Ga2TeSe [P-6m2] was studied in MACE-MPA-0+D3(BJ) (machine-learned potential), where its lowest Γ-point phonon frequency excluding acoustic modes (imaginary reported as negative) equals 22.73 cm^-1.

Within MACE-MPA-0 (machine-learned potential), tetragonal MnCoNi₆ [P4/mmm] (+1% uniaxial strain along [001]) is found to have a strain energy per atom of 0.655 meV/atom and a σ_uniaxial (tensile > 0) of 1.908 GPa.

cubic CdZn₃Te₄ [P4̄3m] was studied in SevenNet-l3i5 (machine-learned potential), where its volume per atom equals 31.2 Å3/atom.

Experimentally, SrBaTi2O6 (alloy, Pm-3m) has a smallest direct gap of 3.96 eV (film, optical transmittance). orthorhombic SrBaTi₂O₆ [Amm2] was studied in hybrid DFT (HSE06), where its calculated E_g (direct) equals 3.861 eV.

Within PET-OMat-S (machine-learned potential), tetragonal RuCoAl₂ [P4/mmm] (-1% uniaxial strain along [110]) is found to have a strain energy per atom of 0.978 meV/atom and a σ_uniaxial (tensile > 0) of -2.512 GPa.

Within DFT (PBEsol), hexagonal In₆GeS [P6̄m2] (at 2 GPa) is found to have a volume per atom of 27.8 Å3/atom.

tetragonal BaSrHf₂O₆ [P4/mmm] was studied in PBE0@PBE, where its calculated band-gap energy equals 6.15 eV.

Within DFT (r2SCAN), a two-dimensional structure of NbWReS₆ (+3.6% biaxial strain in its plane) is found to have an orientationally averaged effective hole mass (harmonic average) of 1.864 m_e, a strain energy per atom of 38.90 meV/atom and an avg. in-plane σ_2D (tension > 0) of 5.563 N/m.

orthorhombic MgSnH₃ [Cmcm] (at 2 GPa) was studied in DFT (PBEsol), where its volume per atom equals 11.5 Å3/atom.

Within DFT (PBE), orthorhombic Pb₂ZrNbO₆ [Pmm2] is found to have an electronic density of states near the Fermi level (within about 0.2 eV) of 0.395 states/eV per atom.

Experiment gives unstrained HfCl4 (P2/c) a volume of 27.35 Å³/atom (diffraction). Within PBE+D3(BJ), monoclinic hafnium tetrachloride [P2/c] (+0.5% uniaxial strain along [001]) is found to have a volume per atom of 27.0 Å3/atom.

PtPdNi2Ge4 [Pm] (-2.4% uniaxial strain along [010]) was studied in DFT (PBEsol) (remark: doubtful), where its strain energy per atom equals 2.572 meV/atom.

rhombohedral CdZn₄Se₃Te₂ [R3m] was studied in DFT (PBEsol), where its volume per atom equals 25.7 Å3/atom.

hexagonal AlBN₂ [P6̄m2] was studied in PBE+D3, where its volume per atom equals 11.5 Å3/atom.

Within DFT (PBE), trigonal GaAlAsSb [P3m1] (+1.6% biaxial strain in the (0001) plane) (remark: without LO-TO splitting) is found to have a maximum zone-center phonon frequency (no LO-TO splitting) of 301 cm^-1.

monoclinic SnC₃O₈ [C2/m] was studied in DFT (PBE) (remark: doubtful), where its E_f equals 0.21 eV/atom.